Computed values

HSE06 gives chalcopyrite AgInTe2 a calculated E_g of 0.95 eV. In the lab, it shows a band gap of 1.03 eV.

r2SCANh predicts that HfSnNb2(PO4)6 [R3] has a calculated E_g of 4.51 eV.

r2SCAN+D3 predicts that AsTeSe4 [C2/m] has a calculated E_g of 0.00 eV.

HSE06 predicts that MnTiSe4 [P2/m] has a calculated E_g of 0.00 eV.

GW (G0W0@r2SCAN) predicts that ZnBe2Te3 [Cc] (start: r²SCAN) has a calculated E_g of 3.19 eV.

r2SCAN+rVV10 gives ZrAsSe [P4/nmm] a calculated E_g of 0.00 eV.

HSE06 predicts that NaLaP2S6 [P-31c] has a calculated E_g of 3.53 eV.

HSE06 predicts that rhombohedral B4C [R-3m] has a calculated E_g of 2.53 eV. When it is measured, the band gap is 2.1 eV (rhombohedral, 298 K, listed as direct).